Simulation summary

- tetragonal AuInSe2 (space group #122): r2SCAN+rVV10 theoretical density 7.17 g/cm3, E_compound − E_competing phases 107 meV atom⁻¹, E_coh 3.30 eV per atom, density of states at the Fermi level 0.01 per eV per atom
- orthorhombic VFe14Al(001) surface (space group #65): RPBE RPBE adsorption energy of O -0.982 eV
- orthorhombic Ag2CrO4 (space group #62): r2SCAN formation enthalpy -1.2 eV per atom; vs experiment: formation enthalpy -731.5 kJ/mol (298 K, Barin's thermochemical tables)
- orthorhombic CdGeN2 (space group #33): HSE06 calculated E_g (direct) 2.31 eV, calculated SOC-corrected band gap 2.31 eV
- rhombohedral KDyTe2 (space group #166): HSE06+D3 (remark: 4f levels left out) calculated E_g (direct) 2.85 eV, calculated SOC-corrected band gap 1.44 eV
- Sc7Ni2Te2 (space group Imm2): r2SCAN (remark: the magnetic order is undecided) net magnetic moment μ 0.1 μB per atom
- tetragonal MgHg2CdS4 (space group #121), silver at an interstitial site (Ag_i): a hydrogen-like model (on r2SCAN+rVV10's band mass) (remark: a hydrogen-like estimate) defect donor level below the conduction band edge 0.01 eV, deepest defect transition level, from the nearer of the VBM and CBM 0.01 eV
- triclinic NaTbP2S6 (space group #2): HSE06 (remark: 4f levels left out) calculated bandgap 3.5 eV
- triclinic InMo6Se4S4 (space group #1): r2SCAN net magnetic moment μ 0.0 μB per atom
- tetragonal HfTiN2 (space group #123): r2SCAN Wulff shape elongation 1.05, degree of flatness of the equilibrium particle shape 1, mean specific surface energy of the Wulff polyhedron 1.583 J/m^2, formation energy of a 5 nm nanoparticle -1.728 eV per atom, sphericity of the Wulff shape 0.81
- MnCr2O4 (space group Fd-3m): r2SCAN theoretical density 4.96 g/cm3, E_compound − E_competing phases -36 meV atom⁻¹, E_coh 5.42 eV per atom; vs experiment: density 4.97 g/cm³ (cubic, 293 K)
- tetragonal Ba2YTi3O8 (space group #123): r2SCAN (remark: the magnetic order is undecided) net magnetic moment μ 0.0 μB per atom
- P4O3S6 (space group P21/m), (22-1) surface: r2SCAN+rVV10 surface energy σ 0.1 J/m^2
- tetragonal AgAl3As2Te2 (space group #115): a search for surface states (r2SCAN) surface band gap (semilocal DFT) 1.19 eV
- DyCu3S3 (space group R-3): r2SCAN (remark: 4f moments left out) net magnetic moment μ 0.0 μB per atom
- hexagonal Sc3Ir2In3 (space group #189): r2SCAN, for its lowest face γ_s 1.25 J/m^2, work function 4.00 eV
- tetragonal Mg2SeS (space group #115), cobalt at an interstitial site (Co_i): the study of a defect (r2SCAN, against HSE06's band edges) mid-gap defect formation energy in the most favourable chemical-potential limit 1.56 eV, interstitial formation energy at mid-gap (elemental reference) 1.56 eV
- Sr2Rh (space group P-3m1): r2SCAN formation enthalpy -0.1 eV per atom
- trigonal InZr2Te4 (space group #164): r2SCAN+rVV10 formation enthalpy -0.9 eV per atom
- monoclinic Ti3Ta2MoB4 (space group #10): r2SCAN net magnetic moment μ 0.0 μB per atom
- sillenite-type Bi12SiO20: r2SCAN theoretical density 9.08 g/cm3, E_compound − E_competing phases -13 meV atom⁻¹, E_coh 4.16 eV per atom; vs experiment: density 9.21 g/cm³ (cubic, single crystal)
- LuPtSi (space group Pnma): r2SCAN calculated bandgap 0.0 eV
- monoclinic Hf3ZrO(001) surface (space group #8): r2SCAN+rVV10 surface energy σ 2.1 J/m^2
- CsTlO2 (space group P63/mmc): r2SCAN absolute CBM offset between spin channels 0.00 eV, splitting between the lowest and next conduction bands at the conduction band minimum 0.93 eV, minimum splitting between the top two valence bands near the VBM 0.00 eV, hole effective mass in the lightest direction 1.45 m_e, hole effective mass in the heaviest direction 2.34 m_e, abs(E_v↑ − E_v↓) 0.00 eV